Formula	Space group	Case	Functional	Remark	Result	experiment
NaDyCl4	P-1	-	HSE06 hybrid DFT	4f levels left out	calculated least direct gap 5.95 eV; calculated band gap with spin-orbit coupling 5.85 eV	-
Gd3FeO6	Cmc2_1	-	r2SCAN+rVV10	the magnetic order is undecided	largest atomic moment 6.86 μB; magnetisation 0.76 T; lead of parallel spins over the best other order -16 meV per magnetic atom	-
Hf3C2O	C2/m	-	r2SCAN, for the best-conducting or the mean polarisation	above a zero of ε1 at 2.54 eV that is too damped to count	energy of the lowest plasmon for the best-conducting or the mean polarisation 19.71 eV	-
MnNb2O6	Pbcn	-	r2SCAN+U	-	density 5.26 g/cm³; energy above competing phases -59 meV/atom	density 5.28 g/cm³ (manganocolumbite)
Cd4ZnTe5	I-4	-	DD-RSH-CAM with spin-orbit coupling	-	calculated band gap 1.80 eV	Cd0.8Zn0.2Te (alloy, F-43m): optical gap 1.57 eV (300 K, transmission cut-on energy, optical transmission)
Pt3Si4	C2/m	-	r2SCAN meta-GGA	-	volume 16.0 Å³ per atom	-
Zn2SeS	I-42d	-	r2SCAN meta-GGA	-	electron-phonon coupling λ with 0.1 holes per atom in r2SCAN 0.23; logarithmic mean energy of the phonons that couple with 0.1 holes per atom in r2SCAN 13.8 meV; superconducting temperature by anisotropic theory with 0.1 holes per atom in r2SCAN 0.0 K; superconducting temperature with 0.1 holes per atom in r2SCAN 0.0 K	-
Ti3InB	Pm-3m	-	r2SCAN meta-GGA	-	volume 16.1 Å³ per atom	-
α-MoB	-	-	r2SCAN meta-GGA	-	energy of formation -0.53 eV per atom	formation enthalpy -103.9 kJ/mol (powder, 298 K)
Ga5As3Se3	Pmm2	-	HSE06 hybrid DFT	-	lattice thermal conductivity in its best direction at 300 K by the Boltzmann equation in HSE06 14.39 W/(m K)	-
MnCo3Ge2	P-3m1	double counting: fixed, bands: r2scan, kelvin: 600	r2SCAN+DMFT at 600 K with a fixed double counting	-	resistivity's change with a tenth of the assumed scattering rate 30 %; paramagnet's power factor at 600 K by DMFT 11.9 μW/(cm K²); paramagnet's electronic thermal conductivity at 600 K by DMFT 10.3 W/(m K)	-
K2AgP	Cmcm	-	r2SCAN meta-GGA	-	lattice thermal conductivity along a at 300 K by the Boltzmann equation in r2SCAN 1.57 W/(m K); lattice thermal conductivity along b at 300 K by the Boltzmann equation in r2SCAN 1.46 W/(m K); lattice thermal conductivity along c at 300 K by the Boltzmann equation in r2SCAN 2.04 W/(m K); free path beyond which half of the heat is carried at 300 K by the Boltzmann equation in r2SCAN 10.5 nm; mean lattice thermal conductivity with one isotope of each element at 300 K by the Boltzmann equation in r2SCAN 1.70 W/(m K); share of the heat-carrying phonons' scattering that is by four-phonon collisions at 300 K by the Boltzmann equation in r2SCAN 12.9 %	-
AgZnInTe3	Cm	-	r2SCAN meta-GGA	-	net moment 0.00 μB per atom	-
(211) ZrFe4Al surface	F-43m	-	r2SCAN meta-GGA	-	surface energy 2.22 J/m²	-
InTe	P63/mmc	temperature: 600, bands: hse06, doping: 19	Boltzmann transport at a constant relaxation time (r2SCAN's bands fitted to HSE06's, with spin-orbit coupling)	-	Seebeck coefficient with 10¹⁹ electrons per cm³ at 600 K from the bands alone -323 μV/K; conductivity mass with 10¹⁹ electrons per cm³ at 600 K 0.29 mₑ; complexity factor with 10¹⁹ electrons per cm³ at 600 K 3.1; peak power factor with electrons at 600 K for 10 fs 20.2 μW/(cm K²); peak power factor with electrons at 600 K for 10 fs along the best axis 26.0 μW/(cm K²); ratio of the best axis's peak power factor with electrons at 600 K to the worst axis's at that doping 1.5	-
L21 Ni2MnIn	-	-	r2SCAN, with independent particles	-	film's extinction coefficient k at 193 nm 1.73; film's refractive index n at 193 nm 1.69; thickness for an optical density of 3 at 193 nm 62 nm	-
HgCd7Te8	F-43m	-	r2SCAN+rVV10	-	density 6.02 g/cm³; energy above competing phases 2 meV/atom; cohesive energy 2.35 eV/atom	-
Mn3Al5	P4/mmm	-	r2SCAN meta-GGA	-	shear modulus 61 GPa; Young's modulus 155 GPa	-
CuPN2	I-42d	-	Boltzmann equation in r2SCAN	-	share of the lattice thermal conductivity that is tunnelling between modes at 300 K by the Boltzmann equation in r2SCAN 2.14 %; ratio of the best direction's lattice thermal conductivity to the worst's at 300 K by the Boltzmann equation in r2SCAN 1.22; lattice thermal conductivity in its worst direction at 300 K by the Boltzmann equation in r2SCAN 14.03 W/(m K); mean width of the phonons, as a share of their frequency, at 300 K by the Boltzmann equation in r2SCAN 2.36 %; mean lattice thermal conductivity in r2SCAN at 300 K 15.1 W/(m K)	-
TlCr2Te4	R-3m	-	r2SCAN+rVV10	-	net moment 0.00 μB per atom	-
2H-CuAlO2	-	-	r2SCAN+U	-	bulk modulus 185 GPa	CuAlO2 (R-3m): bulk modulus 200 GPa (high-pressure X-ray diffraction)
CaTiGeO5	C2/c	-	r2SCAN meta-GGA	-	lattice thermal conductivity along a at 300 K by the Boltzmann equation in r2SCAN 2.74 W/(m K); lattice thermal conductivity along b at 300 K by the Boltzmann equation in r2SCAN 2.10 W/(m K); lattice thermal conductivity along c at 300 K by the Boltzmann equation in r2SCAN 2.88 W/(m K); free path beyond which half of the heat is carried at 300 K by the Boltzmann equation in r2SCAN 2.2 nm; mean lattice thermal conductivity with one isotope of each element at 300 K by the Boltzmann equation in r2SCAN 2.60 W/(m K); share of the heat-carrying phonons' scattering that is by four-phonon collisions at 300 K by the Boltzmann equation in r2SCAN 11.9 %	-
Ag2SiTe2Se	Cmc2_1	-	full matrix elements in PBEsol, on HSE06's bands	-	hole mobility from full matrix elements 75 cm²/(V s)	-
KAu5	P6/mmm	-	r2SCAN meta-GGA	-	energy of formation -0.25 eV per atom	-
Co5Ni3Al18	Cm	compare: mixture	RPBE against the same mixture relaxed again	-	energy in RPBE above the mixture of its competing phases 3 meV per atom	-
NiTi3S6	R-3	-	r2SCAN meta-GGA	-	bulk modulus 68 GPa	-
CdSnSbP	Cc	-	r2SCAN, harmonic	-	lowest optical phonon at Γ (negative if imaginary) by r2SCAN 44 cm⁻¹; highest phonon at Γ without the LO shift by r2SCAN 316 cm⁻¹; lowest phonon among the waves that double the cell (negative if imaginary) by r2SCAN 37 cm⁻¹; top of the phonon spectrum by r2SCAN 319 cm⁻¹; mean phonon frequency by r2SCAN 153 cm⁻¹; ratio of the lowest phonon gap's upper edge to its lower (1 if there is no gap) by r2SCAN 1.44	-
Ca2Cu2Ga	Immm	-	rev-vdW-DF2	-	net moment 0.00 μB per atom	-
HgGeTeO6	P312	-	r2SCAN meta-GGA	-	volume 12.4 Å³ per atom	-
(111) V3Sn surface	Pm-3n	-	r2SCAN meta-GGA	-	surface energy 2.12 J/m²	-
GdCrF6	R-3	-	r2SCAN+U	-	net moment 0.50 μB per atom	-
Ta2NbB4	Immm	-	r2SCAN meta-GGA	-	energy of formation -0.84 eV per atom	-